SCAN gives VRh<sub>2</sub>Sn (space group I4/mmm) (under biaxial strain of +1% in the (001) plane, other dimensions fixed) a magnetic moment of 0.5 μB/atom. vdW-DF-cx gives CsCl-type TaMo a heat of formation of -0.2 eV/atom. PET-MAD-S 1.6 (machine-learned potential) gives ZrTiGe<sub>2</sub> (space group Amm2) a cell volume per atom of 18 A^3/atom. DFT-PBE predicts that NbP (niobium phosphide) (space group Fm-3m) has a cell volume per atom of 16 A^3/atom. DFT (LDA) gives Sc<sub>3</sub>AlN (space group Pm-3m) (using the Sc<sub>3</sub>InN cell parameters) a Poisson's ratio ν<sub>H</sub> in the Hill approximation of 0.178, a polycrystalline longitudinal sound velocity of 8.112 km/s, an aggregate shear-wave velocity V<sub>S</sub> of 5.078 km/s and a Debye temperature Θ<sub>D</sub> from the average sound velocity of 650.0 K. DFT (LDA) gives a nanosheet of GeIn<sub>2</sub>STe<sub>3</sub> an average nearest-neighbor distance of 2.778 Å, an out-of-plane distance between the outermost atoms of 9.996 Å, an a-axis lattice constant of 4.006 Å and an average nearest-neighbor distance at the 6-coordinate In site of 2.832 Å. DFT-PBEsol gives Ti3MoCN3 (space group Amm2) a cell volume per atom of 10 A^3/atom. When unstrained Al4C3 (R-3m) is measured, the volume is 11.42 Å³/atom (diffraction). DFT-PBEsol gives rhombohedral Al4C3 (space group R-3m) (+1% uniaxial strain along [0001]) a cell volume per atom of 12 A^3/atom. DFT-PBE predicts that Pt<sub>3</sub>ZnO<sub>4</sub> (space group Pm-3n) has a cell volume per atom of 12 A^3/atom. In the lab, AlN (F-43m) shows a smallest direct gap of 5.93 eV (film, spectroscopic ellipsometry). GW (G₀W₀@PBE) gives AlN (aluminum nitride) (space group P6<sub>3</sub>/mmc) (at a pressure of 2 GPa) a calculated direct band gap of 3.791 eV. DFT-PBE predicts that Sn<sub>2</sub>Ge<sub>3</sub>C<sub>3</sub> (space group P3m1) has a heat of formation of 0.7 eV/atom. DFT-PBE predicts that Ta<sub>2</sub>AsP (space group Imm2) (under biaxial strain of +1% in the (001) plane) has a cell volume per atom of 17 A^3/atom. DFT-PBEsol gives MnFeNi6 (space group P4/mmm) (-2.4% biaxial strain in the (110) plane) a mean density of states in a window of roughly ±0.2 eV centred on E<sub>F</sub> of 0.767 states/eV per atom, an electron spin polarization in an energy window around E<sub>F</sub> of -32.17 % and a highest spin moment of any atom of 3.283 Bohr magnetons. DFT (LDA) gives Hf<sub>3</sub>Nb<sub>3</sub>CrN<sub>7</sub> (space group Cm) a mean density of states in a window of roughly ±0.4 eV centred on E<sub>F</sub> of 0.335 states/eV per atom. SevenNet-l3i5 (machine-learned potential) gives Sr<sub>2</sub>BiTaO<sub>6</sub> (space group I4/m) a cell volume per atom of 15 A^3/atom. rVV10 gives Zr<sub>2</sub>SeTe<sub>3</sub> (space group P3m1) (under uniaxial strain of +2.4% in the [1-100] direction) a cell volume per atom of 31 A^3/atom. DFT-r2SCAN predicts that KBiTe<sub>2</sub> (space group R-3m) (under biaxial strain of -0.8% in the (0001) plane) (remark: without LO-TO splitting) has a highest-frequency Γ mode without LO–TO splitting of 132 1/cm. DFT-PBE predicts that Ta<sub>7</sub>Cr<sub>3</sub>B<sub>8</sub> (space group P6/mmm) has a cell volume per atom of 11 A^3/atom. As measured, unstrained Na2BaMgP2O8 (P-3) has a = 5.304, c = 6.992 Å (diffraction). DFT-PBE predicts that Na<sub>2</sub>BaMgP<sub>2</sub>O<sub>8</sub> (space group P-3) (under biaxial strain of -2.25% in the (0001) plane) has an a-axis lattice constant of 5.232 Å, a cell length c of 7.192 Å, a D<sub>calc</sub> of 3.872 g cm⁻³, an average nearest-neighbor distance of 1.788 Å, a d<sub>min</sub>(O–first shell) of 1.539 Å and a largest O–ligand distance in the first coordination shell of 1.554 Å. HSE06@PBE gives Cs2PbO3 (space group Cmc21) a calculated direct band gap of 2.793 eV. When ZnSnO3 (R3c) is measured, the band gap is 3.4 eV. DFT-PBE gives LiNbO3-type ZnSnO3 (space group R3c) a calculated electronic band gap of 1.4 eV. DFT (LDA) predicts that Pt<sub>3</sub>SSe<sub>5</sub> (space group P3m1) (under biaxial strain of +2% in the (0001) plane) has a cell volume per atom of 19 A^3/atom. optB88-vdW gives In<sub>4</sub>AlAs<sub>5</sub> (space group R3m) a heat of formation of -0.3 eV/atom. Experiment gives unstrained HfTiO4 (Pbcn) a density of 7.21 g/cm³. DFT-PBEsol predicts that HfTiO4 (space group I-4m2) (-2.4% biaxial strain in the (001) plane) has an a-axis lattice constant of 3.792 Å, a cell length c of 10.39 Å, a D<sub>calc</sub> of 6.455 g cm⁻³, an average nearest-neighbor distance of 1.966 Å, a d<sub>min</sub>(Hf–first shell) of 1.992 Å and a largest Hf–ligand distance in the first coordination shell of 2.173 Å. DFT-r2SCAN predicts that a sheet of ScBiSe2Te has a calculated direct band gap of 1.950 eV. PBE+D3(BJ) gives Li<sub>2</sub>GeTeO<sub>6</sub> (space group R3) (under biaxial strain of -1.5% in the (11-20) plane, other dimensions fixed) a conduction-band effective mass of 0.54 m_0. PET-OMat-S (machine-learned potential) gives HfZr<sub>5</sub>O<sub>6</sub> (space group P-6) a lowest zone-centre optic mode frequency (negative when imaginary) of 148.3 1/cm. DFT-r2SCAN gives cubic cobalt hexafluorozirconate a mean density of states in a window of roughly ±0.2 eV centred on E<sub>F</sub> of 0.961 states/eV per atom, an electron spin polarization in an energy window around E<sub>F</sub> of -100 % and a highest spin moment of any atom of 2.635 Bohr magnetons. DFT-PBEsol gives InGaO3 (space group Cm) (+1% uniaxial strain along [010]) a largest Ga–ligand distance in the first coordination shell of 2.093 Å and an average lateral strain of -0.264 %. PBE+D3 predicts that MgCdZnO<sub>3</sub> (space group P3m1) (+4.5% uniaxial deformation along [0001], cell otherwise fixed) (remark: without LO-TO splitting) has a highest-frequency Γ mode without LO–TO splitting of 547 1/cm. GFN1-xTB (tight binding) gives In<sub>2</sub>GaN<sub>3</sub> (space group Cm) a cell volume per atom of 16 A^3/atom. HSE06+D3(BJ) predicts that MoOS (space group P4/nmm) has a calculated electronic band gap of 0.0 eV.